At the HSE06 hybrid DFT level, ordered Sb2Te1.5Se1.5 (R3m) shows a computed smallest valence-to-conduction band separation at the same k-point of 0.35 eV.
According to HSE06 hybrid DFT, KBiTe2 (R-3m) has a computed smallest valence-to-conduction band separation at the same k-point of 1.83 eV and a computed electronic band gap Eg with SOC included of 0.81 eV.
At the HSE06 hybrid DFT level, Rb2Zn3S4 (Ibam) shows a computed smallest valence-to-conduction band separation at the same k-point of 3.74 eV, a computed electronic band gap Eg with SOC included of 3.72 eV, a density of 3.72 g/cm3 and a formation energy ΔEcp relative to the most competing phases of -21 meV atom⁻¹.
According to HSE06 hybrid DFT, MgMoN2 (P63/mmc) has a computed smallest valence-to-conduction band separation at the same k-point of 2.44 eV, a density of 6.48 g/cm3 and a formation energy ΔEcp relative to the most competing phases of -234 meV atom⁻¹.
According to HSE06 hybrid DFT, YGaN2 (Pna21) has a computed smallest valence-to-conduction band separation at the same k-point of 3.61 eV, a computed electronic band gap Eg with SOC included of 3.61 eV, a density of 5.43 g/cm3 and a formation energy ΔEcp relative to the most competing phases of 177 meV atom⁻¹.
At the HSE06 hybrid DFT level, ZrSnO4 (P2/c) shows a computed smallest valence-to-conduction band separation at the same k-point of 5.40 eV and a computed electronic band gap Eg with SOC included of 5.24 eV.
According to optB86b-vdW, SiSeS (P21/c) has a computed smallest valence-to-conduction band separation at the same k-point of 2.61 eV.
According to HSE06 hybrid DFT, DyAgTe2 (P-421m) (remark: 4f levels left out) has a computed smallest valence-to-conduction band separation at the same k-point of 1.46 eV.
According to HSE06 hybrid DFT, Ge5As2Te8 (C2) has a computed smallest valence-to-conduction band separation at the same k-point of 0.55 eV and a computed electronic band gap Eg with SOC included of 0.43 eV.
At the HSE06 hybrid DFT level, BaGeO3 (P63/mmc) shows a computed smallest valence-to-conduction band separation at the same k-point of 5.64 eV.
At the HSE06 hybrid DFT level, rosiaite-type SrSb2O6 shows a computed smallest valence-to-conduction band separation at the same k-point of 5.11 eV.
According to r2SCAN+U, Li2Mn2Si2O7 (Ama2) has a computed smallest valence-to-conduction band separation at the same k-point of 3.42 eV.
According to HSE06 hybrid DFT, Bi2WO6 (Aea2) has a computed smallest valence-to-conduction band separation at the same k-point of 3.26 eV and a computed electronic band gap Eg with SOC included of 3.26 eV.
At the r2SCANh level, Cd5Te4Se (P3m1) shows a computed smallest valence-to-conduction band separation at the same k-point of 1.28 eV, a computed electronic band gap Eg with SOC included of 1.01 eV, a density of 5.66 g/cm3 and a formation energy ΔEcp relative to the most competing phases of 15 meV atom⁻¹. In the lab, Cd5Te4Se (alloy, F-43m) shows a band gap of 1.43 eV (photoluminescence).
At the HSE06+D3 level, ZnInAlTe4 (I-4) shows a computed smallest valence-to-conduction band separation at the same k-point of 2.04 eV, a computed electronic band gap Eg with SOC included of 1.46 eV, a density of 5.55 g/cm3 and a formation energy ΔEcp relative to the most competing phases of 2 meV atom⁻¹.
At the HSE06+D3 level, Bi3ScS6 (R-3) shows a computed smallest valence-to-conduction band separation at the same k-point of 2.36 eV, a computed electronic band gap Eg with SOC included of 1.81 eV, a density of 5.72 g/cm3 and a formation energy ΔEcp relative to the most competing phases of 82 meV atom⁻¹.
According to HSE06 hybrid DFT, ordered AuAlTe1.5Se0.5 (C2) has a computed smallest valence-to-conduction band separation at the same k-point of 1.14 eV.
According to HSE06 hybrid DFT, YInO3 (P63cm) has a computed smallest valence-to-conduction band separation at the same k-point of 3.91 eV, a density of 6.00 g/cm3 and a formation energy ΔEcp relative to the most competing phases of 1 meV atom⁻¹.
At the HSE06 hybrid DFT level, Li4WO5 (I4) shows a computed smallest valence-to-conduction band separation at the same k-point of 5.03 eV, a computed electronic band gap Eg with SOC included of 4.88 eV, a density of 5.43 g/cm3 and a formation energy ΔEcp relative to the most competing phases of 32 meV atom⁻¹. Experimentally, Li4WO5 (P-1) has a band gap of 4.12 eV (powder, UV-Vis diffuse reflectance).
At the HSE06 hybrid DFT level, Ca2Ni3O8 (C2/m) shows a computed smallest valence-to-conduction band separation at the same k-point of 2.71 eV.
At the HSE06 hybrid DFT level, Ca2HgSe3 (Cc) shows a computed smallest valence-to-conduction band separation at the same k-point of 2.60 eV and a computed electronic band gap Eg with SOC included of 2.48 eV.
At the HSE06 hybrid DFT level, chalcopyrite CuAlSe2 (I-42d) shows a computed smallest valence-to-conduction band separation at the same k-point of 2.30 eV and a computed electronic band gap Eg with SOC included of 2.26 eV. As measured, it has a band gap of 2.67 eV (chalcopyrite) and a band gap of 2.67 eV (chalcopyrite, 298 K).
At the HSE06 hybrid DFT level, monoclinic PdSe2 shows a computed smallest valence-to-conduction band separation at the same k-point of 0.75 eV.
According to HSE06 hybrid DFT, Gd3Ga5O12 garnet has a computed smallest valence-to-conduction band separation at the same k-point of 5.17 eV and a computed electronic band gap Eg with SOC included of 5.14 eV. In the lab, it shows a band gap of 5.66 eV (single crystal, spectroscopic ellipsometry and transmittance) and a band gap of 5.7 eV (garnet, 298 K).
At the HSE06 hybrid DFT level, BiMoO4 (P-1) shows a computed smallest valence-to-conduction band separation at the same k-point of 1.94 eV.
At the HSE06 hybrid DFT level, Sr2Pr2NiCrO8 (Amm2) (remark: 4f levels left out) shows a computed smallest valence-to-conduction band separation at the same k-point of 1.86 eV.
According to HSE06 hybrid DFT, KSmP2S6 (P21) (remark: 4f levels left out) has a computed smallest valence-to-conduction band separation at the same k-point of 3.57 eV and a computed electronic band gap Eg with SOC included of 3.49 eV.
According to HSE06 hybrid DFT, Cu2CdSiSeS3 (Cm) has a computed smallest valence-to-conduction band separation at the same k-point of 2.11 eV and a computed electronic band gap Eg with SOC included of 2.09 eV.
At the HSE06 hybrid DFT level, Ca4As2Se (I-42d) shows a computed smallest valence-to-conduction band separation at the same k-point of 2.38 eV, a computed electronic band gap Eg with SOC included of 2.29 eV, a density of 3.62 g/cm3 and a formation energy ΔEcp relative to the most competing phases of -3 meV atom⁻¹.
At the HSE06 hybrid DFT level, antiperovskite Ca3BiN (Pm-3m) shows a computed smallest valence-to-conduction band separation at the same k-point of 1.05 eV and a computed electronic band gap Eg with SOC included of 0.62 eV.
At the HSE06 hybrid DFT level, In2SiTe (I-42d) shows a computed smallest valence-to-conduction band separation at the same k-point of 1.02 eV, a computed electronic band gap Eg with SOC included of 0.86 eV, a density of 5.01 g/cm3 and a formation energy ΔEcp relative to the most competing phases of 83 meV atom⁻¹.
According to HSE06 hybrid DFT, Ca3HfSi2O9 (P21/c) has a computed smallest valence-to-conduction band separation at the same k-point of 6.57 eV.